When Ga2Ca3O6 (space group I4/mmm) is calculated with GW (G0W0 from PBEsol), the calculated minimum vertical band gap is 4.239 eV.
We ran r²SCAN50 on 2H-GaS (-1.5% [0001] uniaxial strain) and found that its calculated minimum vertical band gap is 5.148 eV. Experimentally, unstrained GaS (P63/mmc) has a smallest direct gap of 2.92 eV (modulated reflectance at room temperature).
When Nb2Pd3O8 (space group P-1) (same cell size and shape as Cu3Nb2O8) is calculated with HSE06 (remark: doubtful), the calculated minimum vertical band gap is 1.561 eV.
When Sc2CuAgSe4 (space group I-42m) is calculated with HISS+SOC, the calculated minimum vertical band gap is 2.662 eV.
We ran r2SCAN on PbTl2HgCl4 (space group C2/m) and found that its calculated minimum vertical band gap is 2.853 eV.
When TeO2 (space group Fdd2) is calculated with r²SCANh, the calculated minimum vertical band gap is 5.173 eV. As measured, TeO2 (alpha-TeO2 (paratellurite), P41212) has a smallest direct gap of 3.79 eV (powder, diffuse reflectance spectroscopy).
When Mo2ZrO8 (space group Pmn21) (+2% [001] uniaxial strain) is calculated with DD-RSH-CAM, the calculated minimum vertical band gap is 6.582 eV.
We ran GW (G0W0 from r²SCAN) on rutile SnO2 (space group P42/mnm) (+3.6% uniaxial strain along [001], other dimensions held) and found that its calculated minimum vertical band gap is 2.286 eV. Experiment gives unstrained SnO2 (rutile, P42/mnm) a band gap of 3.59 eV (direct forbidden).
When ZnSiN2 (space group R-3m) is calculated with HSE06, the calculated minimum vertical band gap is 4.322 eV.
We ran r2SCAN on GaAlN2 (space group R3m) and found that its calculated minimum vertical band gap is 3.066 eV.
We ran BLYP on Al2ZnGeO6 (space group R3) and found that its calculated minimum vertical band gap is 3.119 eV.
We ran r2SCAN on wurtzite BN (-1.2% [11-20] uniaxial strain) and found that its calculated minimum vertical band gap is 8.934 eV. Measurements on BN (hexagonal (layered), P63/mmc) find a smallest direct gap of 6.42 eV (film, 300 K, photocurrent excitation spectroscopy).
When LuO2 (space group C2/m) is calculated with B3LYP, the calculated minimum vertical band gap is 6.224 eV.
We ran DD-r²SCANH on Al4TeSeS2 (space group R3m) and found that its calculated minimum vertical band gap is 2.567 eV.
When Zn3CdSSe3 (space group P3m1) is calculated with DSH, the calculated minimum vertical band gap is 2.383 eV.
We ran HSE12s+SOC on Hf3Si4C7 (space group R3m) (same cell size and shape as Ti3Si4C7) and found that its calculated minimum vertical band gap is 1.419 eV.